DFT results

Formula, Symmetry, System, Method, Remark, Result, experimental value
Zn₂InAlSeS₄, R3m, -, optB86b-vdW, -, magnetic moment 0.00 μB per atom, -
InAl₃As₄, P4̄3m, -, HSE06, -, average volume per atom 24.2 Å³ per atom, -
Be₄SiP₄, P6₃mc, -, HSE06, -, calculated min. direct gap 0.55 eV, -
terbium titanate (Tb₂Ti₂O₇), C2/m, -, B3LYP, -, ΔE_f -3.69 eV atom⁻¹, -
Ac₂Cu₂O₅, Pbam, -, r2SCAN+U, -, average volume per atom 13.5 Å³ per atom, -
Nb₂VMn₃, P6₃/mmc, -, r2SCAN, -, average volume per atom 14.6 Å³ per atom, -
Hf₂MoO₇, P1̄, -, r2SCAN+rVV10, -, density 7.70 g/cm^3; energy relative to the most stable decomposition products 83 meV/atom; cohesion energy 7.01 eV atom⁻¹, -
Fe₂Be₁₅B₂, R3̄m, -, r2SCAN, -, ΔE_f -0.07 eV atom⁻¹, -
ScGa₂CrSe₆, P3m1, -, r2SCAN+rVV10, the magnetic order is undecided, maximum atomic magnetic moment μ_max 2.97 μB; magnetic polarization J 0.15 T; E(lowest non-FM order) − E(FM) 0.0 meV per magnetic atom, -
Hf2Ga2N, Pmmn, -, r2SCAN, -, average volume per atom 15.4 Å³ per atom, -
Z-phase CrTaN, -, "(001) slab, spin polarisation off", PBEsol, -, work function Φ 2.76 eV, -
MnFe₃F₁₀, P2/c, -, r2SCAN+U, -, average volume per atom 13.2 Å³ per atom, -
W₄MnB₄, Immm, -, r2SCAN, -, average volume per atom 10.6 Å³ per atom, -
MgScZrN3, C2/m, -, HSE06, -, calculated energy band gap 1.57 eV, -
gold(III) oxide (Au₂O₃), Immm, spin polarisation off, r2SCAN, -, average volume per atom 14.6 Å³ per atom, Au2O3 (Fdd2): volume 12.95 Å³/atom (diffraction)
LuNiO2, I41/amd, "u: 6.0, double counting: following, bands: pbesol, kelvin: 600", PBEsol+DMFT at 600 K with U = 6 eV, -, "magnetic-ion character at the poorer band edge in DMFT, set to 0 if gapless or if a wide band determines the gap 68 %", -
Ga₅RuO₄, C2/m, -, "PET-MAD, harmonic, on a structure that the potential relaxed and DFT didn't", -, "minimum optical mode frequency at Γ from a machine-learning force field (MLFF, imaginary modes negative) 17 cm⁻¹; ML-potential frequency of the top Gamma-point phonon excluding the LO shift 802 cm⁻¹; lowest cell-doubling zone-boundary phonon frequency (MLIP, imaginary modes shown as negative) 8 cm⁻¹; frequency of the most unstable phonon mode with a machine-learned interatomic potential (negative, or 0 if all modes are stable) 0 cm⁻¹; MLIP maximum phonon frequency 802 cm⁻¹; MLIP-predicted mean phonon wavenumber 310 cm⁻¹", -
BaAu₃GaS₄, C2/m, -, r2SCAN, -, average volume per atom 26.5 Å³ per atom, -
MgAl₂Se₄, R3̄m, -, HSE06, -, calculated min. direct gap 2.09 eV, -
Li₉MnF₁₀, Cmmm, -, HSE06, -, maximum atomic magnetic moment μ_max 4.36 μB; magnetic polarization J 0.00 T, -
L21 Co₂TiSn, -, "double counting: fixed, bands: r2scan, kelvin: 600", r2SCAN+DMFT at 600 K with a fixed double counting, -, "magnetic-ion character at the poorer band edge in DMFT, set to 0 if gapless or if a wide band determines the gap 0.00 %", -
Bi2SnTe5, P1, -, r2SCAN+rVV10, -, ΔE_f -0.23 eV atom⁻¹, -
CaBi₂O₆, P3̄1m, -, r2SCAN, -, average volume per atom 14.7 Å³ per atom, -
Mg₃O₂(SeO₃), P1̄, -, r2SCAN+rVV10, -, average volume per atom 11.1 Å³ per atom, -